Simulation summary

ordered InP$_{0.2}$As$_{0.8}$ (I4/mmm, #139) was studied in PET-OMat-S (machine-learned potential), where its wavenumber of the lowest-lying optical phonon at the Brillouin zone centre (negative if imaginary) equals -27.38 cm-1.

NpP (P6$_{3}$/mmc, #194) was studied in r2SCAN (remark: doubtful: it relaxed to a cell whose proportions differ from the given one's by over 8%), where its compression modulus equals 74 GPa.

Within PBEsol, C14 TaCo2 (P63/mmc) is found to have a volume of 12.2 Å³/atom. In experiments on TaCo2 (Fd-3m), the volume is 12.59 Å³/atom (diffraction).

Within HSE06, Pb$_{3}$SnCd$_{2}$Te$_{6}$ (P$\bar{3}$m1, #164) (ordered P$\bar{3}$m1 structure with 0% unlike-atom pairs) is found to have a mass per unit volume of 7.519 g/cm^3, a mean distance to the closest neighbouring atom of 3.140 angstrom, a unit cell dimension a of 4.495 angstrom and a cell parameter along the c axis of 43.68 angstrom.

C$_{8}$H$_{4}$N$_{2}$ (P2$_{1}$/c, #14) was studied in LDA (remark: doubtful: it includes the strain energy of another functional's geometry), where its formation energy equals 0.14 eV/atom.

ordered In$_{0.2}$Sc$_{0.8}$N (I4/m, #87) was studied in LAK, where its conduction-band effective mass equals 0.53 m_0.

Within r2SCAN, Co$_{4}$AuSn$_{5}$ (P4/mmm, #123) is found to have a mean density of states in a window of roughly ±0.2 eV centred on E$_{F}$ of 0.530 states/eV per atom, a spin polarization near the Fermi level of -13.11 % and a highest spin moment of any atom of 1.008 Bohr magnetons.

Bi$_{2}$GeN$_{2}$O$_{2}$ (P$\bar{3}$m1, #164) was studied in evGW0@r2SCAN, where its calculated E$_{g}$^dir equals 1.975 eV and its median energy of optical transitions equals 5.371 eV.

D022 VPt$_{3}$ (I4/mmm, #139) (+1.5% biaxial strain parallel to (100)) was studied in rMGGAC, where its mean density of states in a window of roughly ±0.2 eV centred on E$_{F}$ equals 0.826 states/eV per atom, its ⟨v$_{F}$⟩ equals 3.574 10⁵ m/s, its spin polarization near the Fermi level equals 53.12 % and its highest spin moment of any atom equals 1.188 Bohr magnetons. Experiment gives unstrained VPt3 (phase not stated) an ordered moment of 1 μB (for V, 1.7 K, atomically ordered).

Sn2GeSi (R-3m) was studied in HSE06, where its calculated energy band gap equals 0.00 eV.

Mg$_{6}$Pd$_{8}$BiAs (P2/m, #10) was studied in r2SCAN, where its mean density of states in a window of roughly ±0.4 eV centred on E$_{F}$ equals 0.314 states/eV per atom.

Ti2W3Ni (C2) was studied in EAM (force field) (remark: doubtful), where its wavenumber of the lowest-lying optical phonon at the Brillouin zone centre (negative if imaginary) equals 68.92 cm-1.

Within PBEsol, Fe$_{5}$Ni$_{6}$Sn (C2/m, #12) is found to have a formation energy of -0.04 eV/atom.

Within r2SCAN, HfO$_{2}$ (Pca2$_{1}$, #29) (uniaxial [001] strain of -1.5%) is found to have a conduction-band effective mass of 1.83 m_0.

AgInTeS (I2$_{1}$2$_{1}$2$_{1}$, #24) (uniaxial [100] strain of -2%) was studied in r2SCAN, where its volume equals 28.8 Å³/atom.

Within MACE-MPA-0 (machine-learned potential), CdZrO3 (R-3c) is found to have a formation energy of -2.54 eV/atom.

Ba$_{4}$Ti$_{3}$O$_{10}$ (I4/mmm, #139) was studied in MACE-MPA-0 (machine-learned potential), where its wavenumber of the lowest-lying optical phonon at the Brillouin zone centre (negative if imaginary) equals -220.8 cm-1.

A free-standing 2D crystal of SnInBiTe$_{4}$ (uniaxial strain ε$_{xx}$ = +2%, x ∥ shortest lattice vector) was studied in PBEsol, where its energy relative to the unstrained structure equals 1.166 meV/atom and its uniaxial stress (tension positive) equals 0.973 N/m.

Nb$_{4}$Co$_{3}$Ni$_{3}$Cu$_{2}$ (Pm, #6) (+1.6% biaxial (001) strain at constant perpendicular cell length) was studied in r2SCAN+SOC, where its mean density of states in a window of roughly ±0.4 eV centred on E$_{F}$ equals 1.230 states/eV per atom.

ThCuPO (P4/nmm, #129) (+2% biaxial (110) strain at constant perpendicular cell length) was studied in HSE06, where its mean density of states in a window of roughly ±0.2 eV centred on E$_{F}$ equals 0.015 states/eV per atom.

Within PET-OMat-S (machine-learned potential), TaPd$_{2}$Ni (I4/mmm, #139) is found to have a compression modulus of 217 GPa.

Within PET-OMAD-S (machine-learned potential), CrV$_{2}$MoN$_{4}$ (P$\bar{3}$m1, #164) (-1% biaxial strain parallel to (0001)) is found to have a volume of 8.4 Å³/atom.

vacancy-ordered double perovskite Cs$_{2}$TeCl$_{6}$ was studied in r2SCAN, where its ν (Hill average) equals 0.265, its transverse acoustic velocity v$_{T}$ in polycrystalline form equals 1.414 km/s and its θ$_{D}$ from elastic constants equals 146.6 K.

Within LDA, In$_{2}$B$_{2}$Al$_{3}$As$_{7}$ (R3m, #160) (-3% biaxial (0001) strain at constant perpendicular cell length) is found to have an energy relative to the unstrained structure of 22.56 meV/atom and a mean biaxial stress (tension positive) of -5.928 GPa.

Within PBEsol, ordered HgSnS$_{0.5}$Te$_{1.5}$ (Pmmm, #47) (in the unit cell of Pb$_{2}$Sn$_{2}$STe$_{3}$) is found to have a mean density of states in a window of roughly ±0.2 eV centred on E$_{F}$ of 0.390 states/eV per atom.

C$_{6}$N$_{4}$ (P2$_{1}$/c, #14) was studied in PBEsol+D3(BJ), where its calculated energy band gap equals 2.05 eV.

Within PBEsol, Ga₂SSeTe (Cm) (remark: without LO-TO splitting) is found to have a highest Γ-point phonon frequency of 328 cm-1.

Within r2SCAN, MnFe3PtNi (Pmm2) (at 7.5 GPa) is found to have a mean density of states in a window of roughly ±0.2 eV centred on E$_{F}$ of 0.440 states/eV per atom, a spin polarization near the Fermi level of -35.28 % and a highest spin moment of any atom of 3.556 Bohr magnetons.

MgHfN$_{2}$ (P3m1, #156) (-1% biaxial strain parallel to (11$\bar{2}$0)) was studied in r2SCAN, where its calculated E$_{g}$^dir equals 3.697 eV.

Within r2SCAN+SOC, Nb$_{8}$Au (I4/mmm, #139) (-2% biaxial strain parallel to (001)) is found to have a mean density of states in a window of roughly ±0.2 eV centred on E$_{F}$ of 0.841 states/eV per atom.

Within r2SCAN, Ba$_{2}$MgSeO$_{6}$ (Fm$\bar{3}$m, #225) (-1.2% biaxial strain parallel to (001)) is found to have a median energy of optical transitions of 10.13 eV, an energy relative to the unstrained structure of 2.640 meV/atom and a mean biaxial stress (tension positive) of -2.581 GPa.

Mg$_{2}$C (Fm$\bar{3}$m, #225) (uniaxial [111] strain of +1%) was studied in vdW-DF-cx, where its energy relative to the unstrained structure equals 0.497 meV/atom and its uniaxial stress (tension positive) equals 1.119 GPa.